Task: estimate the rev-vdW-DF2 result for H1 Na1 Se1 Zn1 in No. 166 (+1.5% (11-20) biaxial strain).
Answer: volume 19 Å³ per atom

Task: estimate the GGA-PBEsol result for the Ru-Al compound Ru3Al in No. 225.
Answer: volume 14 Å³ per atom

As measured, Al1 Cl7 Se1 (P1) at ambient pressure has a volume of 28.02 Å³/atom (diffraction).
Task: estimate the rVV10 result for Al1 Cl7 Se1 in No. 1 (at 4 gigapascals).
Answer: volume 23 Å³ per atom

Q: What does GGA-PBEsol give for Ge1 Na2 Pb1 Se4 in No. 8 (+0.75% (010) biaxial strain)?
A: The volume is 24 Å³ per atom.

Q: What does GGA-PBEsol give for Lu2Zn2AsSbO2 in P4mm?
A: The volume is 17 Å³ per atom.

Task: estimate the HSE result for lithium copper selenide (LiCuSe) in No. 187.
Answer: volume 18 Å³ per atom

Q: What does r²SCAN+SOC give for Ir2AuZn4 in Cmmm?
A: The volume is 15 Å³ per atom.

Q: What does HSE give for cesium potassium palladium carbide (CsKPdC2) in No. 156?
A: The volume is 27 Å³ per atom.

Task: estimate the HSE result for the Rh-In compound Rh7In in No. 225.
Answer: volume 14 Å³ per atom

Task: estimate the GGA-PBEsol result for chalcopyrite CdSnP2 in I-42d.
Answer: volume 25 Å³ per atom

Task: estimate the GGA-PBEsol result for BaScB2O6 in R-3.
Answer: volume 13 Å³ per atom

Q: What does vdW-DF3-opt2 give for the Sc-Zn-Al compound Sc2ZnAl3 in No. 194?
A: The volume is 17 Å³ per atom.

Q: What does GGA-PBEsol give for Ge2 Pb1 Si1 in No. 12 (uniaxially strained by +3% along [010])?
A: The volume is 26 Å³ per atom.

Q: What does vdW-DF3-opt2 give for nickel gold silicide (NiAu2Si) in No. 139?
A: The volume is 15 Å³ per atom.

Task: estimate the GGA-PBEsol result for cesium sodium potassium iodide (CsNaK2I4) in No. 10.
Answer: volume 44 Å³ per atom

Task: estimate the r²SCAN+SOC result for tantalum niobium vanadium nitride (Ta2NbVN4) in No. 25.
Answer: volume 10 Å³ per atom

In the lab, unstrained Mg2NF (I41/amd) shows a volume of 11.00 Å³/atom (diffraction).
Q: What does GGA-PBEsol give for L-Mg2NF (+2% (110) biaxial strain)?
A: The volume is 11 Å³ per atom.

Task: estimate the GGA-PBEsol result for the Ti-Nb-Ru compound TiNbRu6 in No. 123.
Answer: volume 14 Å³ per atom

Task: estimate the HISS result for the La-Cu-Au-Ga compound La6CuAuGa4 in No. 139.
Answer: volume 27 Å³ per atom

Task: estimate the vdW-DF-C09 result for Al2 Se1 Te3 Zn1 in No. 1.
Answer: volume 29 Å³ per atom

Task: estimate the PET-OMAD-S (machine-learned potential) result for Na2CaGeCl6 in R3.
Answer: volume 25 Å³ per atom

Task: estimate the WC result for Cs1 H1 Na1 P1 in No. 156.
Answer: volume 26 Å³ per atom

Task: estimate the optPBE-vdW result for In3Al2P3Sb2 in R3m.
Answer: volume 28 Å³ per atom

Task: estimate the HISS result for V3Cr in Immm (remark: doubtful: it relaxed to a cell whose proportions differ from the given one's by over 8%).
Answer: volume 12 Å³ per atom

Task: estimate the r²SCAN+D3(BJ)-ATM result for Ge3 Hf2 N8 Si1 in No. 12.
Answer: volume 11 Å³ per atom

Q: What does HSE give for Cd3 Mg3 S4 Te2 in No. 156?
A: The volume is 27 Å³ per atom.

Q: What does r²SCAN give for Al2 B1 Ga1 P4 in No. 160?
A: The volume is 18 Å³ per atom.

Q: What does HSE give for titanium molybdenum boride (TiMo2B4) in No. 71?
A: The volume is 9 Å³ per atom.

Q: What does r²SCAN-L give for barium lanthanum oxide (BaLa2O3) in No. 164?
A: The volume is 18 Å³ per atom.

Task: estimate the vdW-DF-cx result for ordered Mg0.25Cd0.75S in No. 156.
Answer: volume 24 Å³ per atom

As measured, Nb (Im-3m) has a volume of 17.98 Å³/atom (diffraction).
Q: What does rSCAN give for Nb in No. 227?
A: The volume is 19 Å³ per atom.

Task: estimate the HSE result for RuCuP in F-43m.
Answer: volume 13 Å³ per atom